Calculated properties

Crystal; Space group; Theory; Computed least direct gap [eV]; Computed band gap with spin-orbit coupling [eV]; expt.
tellurium trioxide (TeO₃); P6₃22; HSE06 hybrid DFT; 2.19; 1.96; TeO3 (VF3-type rhombohedral (phase I, beta-TeO3), R-3c): band gap 3.25 eV (powder)